1. monoclinic Gd2Mo3O12: r²SCAN+U with independent particles and r²SCAN+U's gap, at 589 nm Δn at 589 nm (for hν < direct Eg) 0.119, sub-direct-gap refractive index n(589 nm) 2.32
2. NbGe2 in P6222, No. 180: linear response in PBEsol total EPC strength 0.60 [experiment: electron–phonon coupling constant = 0.51 (single crystal, by McMillan's formula, inverted McMillan equation)]
3. NiMnP2O7 in C2, No. 5: r²SCAN+U E_f -2.28 eV/atom
4. ZnCr2O4 in Fd-3m, temperature: 300, grain: 50: Boltzmann equation in r²SCAN+U average phonon linewidth-to-frequency ratio at 300 K from the Boltzmann transport equation with r2SCAN+U 0.50 %, relative contribution of phonon coherences to the lattice thermal conductivity at 300 K (BTE, r2SCAN+U) 1.00 %